Simulation summary

crystal	symmetry	system	theory	remark	E_form [eV atom⁻¹]	experiment
CdZnO₂	No. 141	-	GGA-PBEsol	-	-1.17	-
LaScInN₃	No. 44	-	AM05	doubtful: it includes the strain energy of another functional's geometry	-0.91	-
Cr₃Si	No. 223	-	GGA-PBEsol	-	-0.40	formation enthalpy = -141.5 kJ/mol (298 K)
Hg₅S₃Te₂	No. 139	-	RPBE	doubtful: it includes the strain energy of another functional's geometry	0.02	-
HfTiO₄	No. 125	started as P4/nbm	MACE-MPA-0+D3(BJ) (machine-learned potential)	-	-3.48	HfTiO4 (orthorhombic alpha-PbO2 type, disordered, Pbcn): formation enthalpy = -3.513 eV/atom (powder, 298 K, oxide-melt solution calorimetry with tabulated oxide enthalpies)
PTaC₂	No. 156	-	SevenNet-0 (machine-learned potential)	doubtful: it includes the strain energy of another functional's geometry	0.34	-
TiSiC₂	No. 186	-	PW91	doubtful: it includes the strain energy of another functional's geometry	-0.16	-
Ga₇N₄P₃	No. 160	-	GGA-PBE	doubtful: it includes the strain energy of another functional's geometry	-0.26	-
ZnSnO₂	No. 129	-	LDA	-	-1.39	-
BaFe2HfO6	P4/mmm	-	revTPSS	doubtful: it includes the strain energy of another functional's geometry	-1.97	-
KBiHf₂O₆	No. 12	-	r2SCAN+D3(BJ)	-	-2.72	-
CdSiS₃	-	two-dimensional structure	LDA	-	-0.39	-
LuPtSn₂	No. 123	-	GGA-PBEsol	-	-0.61	-
TaMo₃N₄	No. 10	-	PET-MAD-S 1.6 (machine-learned potential)	-	-0.68	-
Mg5Ge3H	I4/mcm	-	PET-OMAD-S (machine-learned potential)	-	-0.22	-
HfAlC2	P4/mmm	-	GGA-PBEsol	-	-0.08	-
HfZrTi₂Se₈	No. 25	-	r²SCAN	doubtful: it includes the strain energy of another functional's geometry	-1.22	-
NiCuIn₄	No. 97	-	GGA-PBEsol	-	-0.09	-
WTa₃N₂	No. 44	-	LAK	-	-0.70	-
Zr₂SeTe₃	No. 164	-	GGA-PBE	doubtful: it includes the strain energy of another functional's geometry	-0.90	-
LiNi2Tl	P63/mmc	-	SevenNet-l3i5 (machine-learned potential)	-	0.05	-
GeSiO₄	No. 4	-	GGA-PBEsol	-	-2.23	-
Na14MnNiO9	P3	-	PBE+U	-	-1.49	-
AlB2-type NbB2	P6/mmm	-	LDA	-	-0.84	formation enthalpy = -60 kcal/mol (298 K)